Simulation summary

crystal, space group, system, theory, computed energy band gap [eV], expt.
Br2Cl4Rb2Te, I4/mmm, -, r²SCAN, 2.38, -
calcium iridate, P6322, at a pressure of 4 GPa, r²SCAN, 0.00, "CaIrO3 (post-perovskite, Cmcm) at ambient pressure: band gap 0.34 eV (resistivity)"